DFT results

Zr2Sn (space group I4/mmm) by DFT-PBEsol → elastic tensor component C13 82.93 GPa, elastic tensor component C33 141.1 GPa, elastic tensor component C44 73.44 GPa, ν_VRH 0.315
MgPt2Al (space group P4/mmm) by DFT-PBEsol → elastic tensor component C13 129.1 GPa, elastic tensor component C33 219.2 GPa, elastic tensor component C44 81.24 GPa, ħω_p (directional average) 6.382 eV, ωp (basal plane) 5.952 eV, c-axis Drude plasma frequency 7.166 eV
La2NiAg (space group R3m) by DFT-PBEsol → elastic tensor component C13 45.56 GPa, elastic tensor component C33 74.47 GPa, elastic tensor component C44 20.77 GPa, ν_VRH 0.408, vL (polycrystal) 3.089 km s⁻¹, aggregate shear-wave velocity VS 1.216 km s⁻¹
Nb2TaRh (space group P4/mmm) by DFT-PBEsol → elastic tensor component C13 164.3 GPa, elastic tensor component C33 312.2 GPa, elastic tensor component C44 70.17 GPa, ħω_p (directional average) 5.317 eV, ωp (basal plane) 5.558 eV, c-axis Drude plasma frequency 4.801 eV
HfTiInAl (space group P4mm) by hybrid DFT (HSE06) → elastic tensor component C13 67.34 GPa, elastic tensor component C33 183.8 GPa, elastic tensor component C44 88.40 GPa, ν_VRH 0.241, vL (polycrystal) 5.002 km s⁻¹, aggregate shear-wave velocity VS 2.921 km s⁻¹
Mg2AgInSe4 (space group I-42m) by hybrid DFT (HSE06) → elastic tensor component C13 41.94 GPa, elastic tensor component C33 58.53 GPa, elastic tensor component C44 22.90 GPa, ν_VRH 0.351, vL (polycrystal) 3.952 km s⁻¹, aggregate shear-wave velocity VS 1.894 km s⁻¹
ordered AlP0.8As0.2 (space group R3m) by DFT-PBEsol → elastic tensor component C13 45.10 GPa, elastic tensor component C33 160.9 GPa, elastic tensor component C44 39.10 GPa, ν_VRH 0.275, theoretical Vickers hardness (Hv, empirical model) 6.708 GPa, vL (polycrystal) 7.347 km s⁻¹
K6OTe2 (space group P-3m1) by DFT-PBEsol → elastic tensor component C13 11.67 GPa, elastic tensor component C33 29.88 GPa, elastic tensor component C44 10.95 GPa, ν_VRH 0.243, vL (polycrystal) 3.341 km s⁻¹, aggregate shear-wave velocity VS 1.947 km s⁻¹
NaLiSn2I6 (space group R3) by hybrid DFT (HSE06) → elastic tensor component C13 4.88 GPa, elastic tensor component C33 13.12 GPa, elastic tensor component C44 5.17 GPa, ν_VRH 0.273, vL (polycrystal) 1.796 km s⁻¹, aggregate shear-wave velocity VS 1.004 km s⁻¹
Sc2GeC (space group R3m) by DFT-PBEsol → elastic tensor component C13 42.86 GPa, elastic tensor component C33 225.7 GPa, elastic tensor component C44 52.55 GPa, ν_VRH 0.241, vL (polycrystal) 6.575 km s⁻¹, aggregate shear-wave velocity VS 3.841 km s⁻¹
BaCaCuAl (space group R3m) by DFT-PBEsol → elastic tensor component C13 14.05 GPa, elastic tensor component C33 20.20 GPa, elastic tensor component C44 5.80 GPa, ħω_p (directional average) 2.911 eV, ωp (basal plane) 3.039 eV, c-axis Drude plasma frequency 2.634 eV
NaLaTi2O6 (space group R3) by DFT-PBEsol → elastic tensor component C13 81.04 GPa, elastic tensor component C33 238.3 GPa, elastic tensor component C44 16.00 GPa, ν_VRH 0.389, vL (polycrystal) 6.294 km s⁻¹, aggregate shear-wave velocity VS 2.687 km s⁻¹
Sc2SbSe (space group P4/mmm) by DFT (LDA) → elastic tensor component C13 22.80 GPa, elastic tensor component C33 213.9 GPa, elastic tensor component C44 32.11 GPa, ν_VRH 0.259, vL (polycrystal) 5.175 km s⁻¹, aggregate shear-wave velocity VS 2.953 km s⁻¹
Mn2FeMoO6 (space group R3) by DFT-PBEsol (remark: doubtful) → elastic tensor component C13 133.4 GPa, elastic tensor component C33 261.3 GPa, elastic tensor component C44 40.35 GPa, largest on-site spin moment 3.440 Bohr magnetons, ν_VRH 0.400, vL (polycrystal) 5.874 km s⁻¹ [observed: ordered moment 4 μB (for Mn, 10 K, powder neutron diffraction)]
Ba2SrB2O6 (space group R-3m) by DFT (LDA) → elastic tensor component C13 59.98 GPa, elastic tensor component C33 90.94 GPa, elastic tensor component C44 24.71 GPa, ν_VRH 0.329, vL (polycrystal) 5.208 km s⁻¹, aggregate shear-wave velocity VS 2.631 km s⁻¹
ordered Ga0.2Al0.8Sb (space group R3m) by DFT-PBEsol → elastic tensor component C13 28.38 GPa, elastic tensor component C33 103.5 GPa, elastic tensor component C44 26.07 GPa, ν_VRH 0.267, theoretical Vickers hardness (Hv, empirical model) 4.447 GPa, vL (polycrystal) 4.540 km s⁻¹
Ti2VNi (space group P4/mmm) by DFT-PBEsol → elastic tensor component C13 126.3 GPa, elastic tensor component C33 223.6 GPa, elastic tensor component C44 71.48 GPa, ħω_p (directional average) 5.059 eV, ωp (basal plane) 5.448 eV, c-axis Drude plasma frequency 4.173 eV
CaGeTe2 (space group P4/mmm) by DFT (LDA) → elastic tensor component C13 11.16 GPa, elastic tensor component C33 140.5 GPa, elastic tensor component C44 15.24 GPa, ν_VRH 0.260, vL (polycrystal) 4.150 km s⁻¹, aggregate shear-wave velocity VS 2.362 km s⁻¹
La2N (space group P-3m1) by DFT-PBEsol → elastic tensor component C13 16.86 GPa, elastic tensor component C33 62.21 GPa, elastic tensor component C44 1.68 GPa, ħω_p (directional average) 3.609 eV, ωp (basal plane) 3.894 eV, c-axis Drude plasma frequency 2.959 eV
MoAu8 (space group I4/mmm) by DFT-PBEsol → elastic tensor component C13 170.8 GPa, elastic tensor component C33 182.8 GPa, elastic tensor component C44 40.97 GPa, largest on-site spin moment 1.378 Bohr magnetons, ν_VRH 0.442, vL (polycrystal) 3.330 km s⁻¹
chromium gallium carbide (space group R3m) by DFT-PBEsol → elastic tensor component C13 131.1 GPa, elastic tensor component C33 377.7 GPa, elastic tensor component C44 146.7 GPa, ν_VRH 0.226, vL (polycrystal) 7.404 km s⁻¹, aggregate shear-wave velocity VS 4.406 km s⁻¹
HfIr2Cu (space group I4/mmm) by DFT-PBEsol → elastic tensor component C13 211.2 GPa, elastic tensor component C33 311.6 GPa, elastic tensor component C44 110.8 GPa, ħω_p (directional average) 5.194 eV, ωp (basal plane) 5.463 eV, c-axis Drude plasma frequency 4.608 eV
RbYSeTe (space group R3m) by DFT-PBEsol → elastic tensor component C13 21.01 GPa, elastic tensor component C33 59.75 GPa, elastic tensor component C44 22.51 GPa, ν_VRH 0.247, vL (polycrystal) 3.580 km s⁻¹, aggregate shear-wave velocity VS 2.075 km s⁻¹
Co2Ni4In2BC (space group I4/mmm) by DFT-PBEsol → elastic tensor component C13 117.1 GPa, elastic tensor component C33 381.7 GPa, elastic tensor component C44 53.99 GPa, largest on-site spin moment 0.414 Bohr magnetons, ν_VRH 0.340, vL (polycrystal) 5.799 km s⁻¹